DFT results

compound, space group, system, theory, average volume per atom [Å³/atom], experimental value
Nb2PtS4Se2, C2/m, "biaxial ε∥ = +2.4%, (010) plane", r2SCAN+D3(BJ), 21.0, -
chalcopyrite CdGeAs2, I-42d, -0.75% biaxial strain in the (110) plane, PET-OMat-S (machine-learned potential), 26.2, -
TaHfSe4, P-3m1, -, r2SCAN+rVV10+SOC, 23.6, -
AgCo2Nb, Fm-3m, -, LAK, 14.2, -
L12 Rh3V, -, "biaxial ε∥ = -1.6%, (001) plane", PBEsol, 13.0, unstrained Rh3V (Pm-3m): volume 13.55 Å³/atom (diffraction)
iron monostannide, C2/m, non-spin-polarized, PBEsol, 15.9, FeSn (P6/mmm): volume 18.15 Å³/atom (diffraction)
Ni2AgCu5, C2/m, +3% uniaxial strain along [001], PBEsol, 11.9, -
Rh3Cr, Pm-3m, uniaxial [111] strain of +3.6%, SevenNet-0 (machine-learned potential), 14.0, -
BiHfSr2O6, P-1, -, SevenNet-0 (machine-learned potential), 15.1, -
Cu2NiTaTi, P4/nmm, -, PET-OMat-S (machine-learned potential), 13.9, -
Cu3Ag5, P2/m, -, HSE06, 15.6, -
HfNb3O8, Pmmm, uniaxial [100] strain of +2%, r2SCAN, 12.1, -